Simulation summary

1. H-phase Ti2CS, at 4 GPa: PET-OMAD-S (machine-learned potential) cell volume per atom 11.8 Å3/atom [lab value: Ti2CS (P63/mmc) at ambient pressure: volume 12.49 Å³/atom (diffraction)]